DFT results

Compound & Symmetry & Case & expt. & Method & Calculated band gap [eV] \\
\hline
rock-salt magnesium monoxide & - & ε_[111] = +2.25%, uniaxial & unstrained MgO (Fm-3m): band gap 7.83 eV & optPBE-vdW & 4.50 \\
orthorhombic ZnCdTi4O10 & Amm2, orthorhombic & - & - & DFT-LDA & 2.75 \\
tetragonal HfTi2Al4 & I4/mmm, tetragonal & - & - & PBEsol+DMFT & 0.00 \\
tetragonal PdNi2Al & P4/mmm, tetragonal & - & - & HSE03 & 0.00 \\
cubic Zr3AlC & Pm-3m, cubic & - & - & HISS & 0.00 \\
tetragonal BaMg2Au2 & I4/mmm, tetragonal & - & - & DFT-LDA & 0.00 \\
LaCdGa2Al & I-4m2 & - & - & HSE06 hybrid DFT & 0.00 \\
rhombohedral RbBiS2 & R3m, rhombohedral & in the unit cell of CsBiS2 & unstrained RbBiS2 (R-3m): band gap 1.36 eV (300 K, thermal gap) & DFT (PBEsol) & 1.31 \\
monoclinic Al2HfN2 & C2/m, monoclinic & - & - & optB88-vdW & 0.00 \\
CaMgGe & F-43m & on the lattice of CaMgSi & - & HSE06 hybrid DFT & 1.09 \\
trigonal Zr2PtS6 & P-3m1, trigonal & ε_[1-100] = +1%, uniaxial & - & DFT-LDA & 0.56 \\
hexagonal molybdenum dinitride & P63/mmc, hexagonal & P = 2.5 GPa & - & DD-RSH-CAM & 1.44 \\